Simulation summary

Experiment gives AlCu (C2/m) a volume of 14.03 Å³/atom (diffraction). We ran EAM (force field) on AlCu [P-1] and found that its volume is 13.4 A^3/atom.

When BaSrOSe [P4/mmm] (lattice fixed to that of BaSrOS) is calculated with MS2 (remark: doubtful), the hole effective mass (harmonic mean over directions) is 1.163 m_0.

We ran GGA-PBE on LaYAl₂O₆ [R32] and found that its volume is 10.8 A^3/atom.

When a nanosheet of HfSSe is calculated with HSE, the computed electronic band gap is 1.26 eV.

When CsSnClI₂ [Pmmm] (+1% (001) biaxial strain) is calculated with GGA-PBEsol, the lattice parameter a is 4.560 Å, the lattice parameter b is 5.488 Å, the c-axis lattice parameter is 8.222 Å, the calculated density is 4.365 g/cc, the mean distance to the closest neighbouring atom is 3.177 Å and the shortest Sn nearest-neighbour distance is 2.744 Å.

When NiAs-type PtSn is calculated with GGA-PBEsol, the density of states within about 0.2 eV of the Fermi energy is 0.366 states/eV per atom and the average vF is 9.672 10⁵ m/s.

When SrY2Si2 [P4mm] (+2% uniaxial strain along [001], other dimensions held) is calculated with SevenNet-0 (machine-learned potential) (remark: doubtful: it relaxed to a cell whose proportions differ from the given one's by over 8%), the E(ε) − E(0) is 2.110 meV per atom and the uniaxial stress (+ tensile, − compressive) is 0.927 GPa.

We ran GGA-PBE on Ga₂O₂Se [I4/mmm] and found that its enthalpy of formation is -0.89 eV per atom.

When Hf₂NbTi₅Si₈ [Pmm2] (-1.2% (010) biaxial strain) is calculated with r²SCAN, the lattice parameter a is 3.589 Å, the lattice parameter b is 7.559 Å, the c-axis lattice parameter is 9.090 Å, the calculated density is 6.154 g/cc, the mean distance to the closest neighbouring atom is 2.597 Å and the shortest Nb nearest-neighbour distance is 2.653 Å.

We ran GGA-PBEsol on Zr4AlN3 [P63/mmc] (at 7.5 GPa) and found that its density of states within about 0.4 eV of the Fermi energy is 0.243 states/eV per atom.

When Sc₂InGa₃N₆ [Pm] (+0.75% (010) biaxial strain) is calculated with GGA-PBEsol, the lattice parameter a is 5.405 Å, the lattice parameter b is 3.100 Å, the c-axis lattice parameter is 7.648 Å, the calculated density is 6.452 g/cc, the mean distance to the closest neighbouring atom is 2.146 Å and the shortest Sc nearest-neighbour distance is 2.186 Å.

When a nanosheet of As₂S₃ (arsenic(III) sulfide) (uniaxial strain of -2% in the sheet plane, transverse to the shortest primitive vector) is calculated with HSE06@PBE, the electron affinity χ is 3.40 eV.